When monoclinic InZnCdSbTe₂ in Cm is calculated with hybrid DFT (HSE06), the calculated smallest direct gap is 1.27 eV.

When triclinic SiB₂C₄SOClF₂₇ in P1 is calculated with hybrid DFT (HSE06), the calculated smallest direct gap is 6.19 eV.

When cubic Ag₃Tm₃Sb₄ in I4̄3d is calculated with hybrid DFT (HSE06) (remark: 4f levels left out), the calculated smallest direct gap is 1.18 eV and the calculated E_gap with SO coupling is 0.89 eV.

We ran hybrid DFT (HSE06) on anatase-type SnO₂ in I4₁/amd and found that its calculated smallest direct gap is 3.95 eV, its calculated E_gap with SO coupling is 3.47 eV, its volumetric mass density is 6.17 g/cc and its energy above the lowest-energy combination of other phases is 67 meV/atom. Experiment gives SnO2 (P42/mnm) a band gap of 3.6 eV (n-type) and a band gap of 3.5 eV (n-type electrode). Experiment gives SnO2 (tetragonal, P42/mnm) a density of 7 g/cm³.

When triclinic Se₈S in P1 is calculated with hybrid DFT (HSE06), the calculated smallest direct gap is 2.26 eV.

We ran hybrid DFT (HSE06) on TiGeO4 in P21/c and found that its calculated smallest direct gap is 3.22 eV and its calculated E_gap with SO coupling is 3.22 eV.

We ran hybrid DFT (HSE06) on cubic FeTl₂LiF₆ in Fm3̄m and found that its calculated smallest direct gap is 3.57 eV.

We ran r2SCANh on rhombohedral IrMgY₂NaH₁₂ in R3m and found that its calculated smallest direct gap is 3.40 eV, its volumetric mass density is 4.20 g/cc and its energy above the lowest-energy combination of other phases is 168 meV/atom.

We ran HSE06+D3 on orthorhombic CdAgRbTe₂ in Pnma and found that its calculated smallest direct gap is 1.28 eV, its calculated E_gap with SO coupling is 1.14 eV, its volumetric mass density is 5.95 g/cc and its energy above the lowest-energy combination of other phases is 43 meV/atom.

We ran hybrid DFT (HSE06) on rhombohedral Ca₃Na₂Br₆Cl₂ in R3̄m and found that its calculated smallest direct gap is 6.03 eV and its calculated E_gap with SO coupling is 5.79 eV.

We ran hybrid DFT (HSE06) on trigonal Ga₃NaN₃H in P3m1 and found that its calculated smallest direct gap is 1.96 eV, its volumetric mass density is 4.88 g/cc and its energy above the lowest-energy combination of other phases is 39 meV/atom.

We ran HSE06+D3 on rhombohedral PtSe₂ in R3̄m and found that its calculated smallest direct gap is 1.50 eV, its calculated E_gap with SO coupling is 0.93 eV, its volumetric mass density is 8.31 g/cc and its energy above the lowest-energy combination of other phases is 98 meV/atom. As measured, PtSe2 (1T, P-3m1) has a band gap of 0.62 eV (film, bilayer, scanning tunneling spectroscopy). As measured, PtSe2 (P-3m1) has a density of 9.53 g/cm³.

When α-SnSe is calculated with hybrid DFT (HSE06), the calculated smallest direct gap is 1.11 eV and the calculated E_gap with SO coupling is 0.51 eV. In experiments on it, the smallest direct gap is 1.07 eV (orthorhombic (GeS-type, Pnma), single crystal, 20 K, photoreflectance) and the band gap is 0.99 eV (orthorhombic (GeS-type, Pnma), single crystal, 20 K, x-polarised optical absorption).

When monoclinic AlSiS₃ in C2/m is calculated with hybrid DFT (HSE06), the calculated smallest direct gap is 3.66 eV.

When monoclinic Sc₅LuTl₂Te₁₀ in C2/m is calculated with hybrid DFT (HSE06), the calculated smallest direct gap is 1.30 eV, the calculated E_gap with SO coupling is 0.92 eV, the volumetric mass density is 5.77 g/cc and the energy above the lowest-energy combination of other phases is 6 meV/atom.

When tetragonal BeGeN₂ in P4₁2₁2 is calculated with hybrid DFT (HSE06), the calculated smallest direct gap is 5.00 eV. As measured, BeGeN2 (Pmc21) has a band gap of 4.9 eV (powder, diffuse reflectance).